{"formula": "Mo2TaSi3C6", "sg": "No. 156", "xc": "SCAN+rVV10", "average volume per atom [Å3/atom]": 11.7}
{"formula": "CO2", "sg": "No. 136", "case": "at 1 GPa", "xc": "PET-MAD-S 1.6+D3(BJ) (machine-learned potential)", "average volume per atom [Å3/atom]": 13.0, "expt.": "CO2 (Pa-3) at ambient pressure: volume 14.82 Å³/atom (150 K, diffraction)"}
{"formula": "In2AuTi3", "sg": "No. 123", "case": "-1.5% biaxial strain in the (001) plane", "xc": "r2SCAN meta-GGA", "average volume per atom [Å3/atom]": 18.0}
{"formula": "C5H6N2O5", "sg": "No. 2", "case": "+1.2% biaxial strain in the (001) plane", "xc": "rVV10", "average volume per atom [Å3/atom]": 9.2, "expt.": "unstrained C5H6N2O5 (P-1): volume 9.51 Å³/atom (298 K, diffraction)"}
{"formula": "IrLi2NaH6", "sg": "No. 164", "xc": "HSE06 hybrid DFT", "average volume per atom [Å3/atom]": 11.6}
{"formula": "IBr3", "sg": "P-1", "xc": "r2SCAN+D3(BJ)", "average volume per atom [Å3/atom]": 35.0}
{"formula": "Pb2SiC", "sg": "R3m", "case": "at 1 GPa", "xc": "GGA-PBEsol", "average volume per atom [Å3/atom]": 20.8}
{"formula": "SrCaMgAl7", "sg": "P-4m2", "case": "at 6 GPa", "xc": "r2SCAN meta-GGA", "average volume per atom [Å3/atom]": 20.3}
{"formula": "Hg2TlAlCl4", "sg": "Cm", "xc": "PET-OMat-S (machine-learned potential)", "remark": "doubtful: it relaxed to a cell whose proportions differ from the given one's by over 8%", "average volume per atom [Å3/atom]": 38.1}
{"formula": "Ga4In3P3As4", "sg": "No. 160", "xc": "PET-OMat-S (machine-learned potential)", "average volume per atom [Å3/atom]": 25.0}
{"formula": "Bi2ScKO6", "sg": "No. 146", "case": "R3 order with 100% unlike pairs", "xc": "SevenNet-l3i5 (machine-learned potential)", "average volume per atom [Å3/atom]": 15.4}
{"formula": "PbRbCl3", "sg": "No. 148", "case": "+1.6% biaxial strain in the (11-20) plane", "xc": "HSE06 hybrid DFT", "average volume per atom [Å3/atom]": 37.7}
{"formula": "ThCuNO", "sg": "P4/nmm", "xc": "MACE-MPA-0 (machine-learned potential)", "average volume per atom [Å3/atom]": 13.2}
{"formula": "Cu2ZnSnS3Se", "sg": "Cc", "case": "+3% biaxial strain in the (001) plane", "xc": "SG4", "average volume per atom [Å3/atom]": 20.8}
{"formula": "AgCuY2Se4", "sg": "No. 6", "case": "+1.2% biaxial strain in the (001) plane", "xc": "r2SCAN meta-GGA", "average volume per atom [Å3/atom]": 25.0}
{"formula": "ordered Zr0.75Ti0.25Se2", "sg": "No. 215", "xc": "DFT-LDA", "average volume per atom [Å3/atom]": 22.6}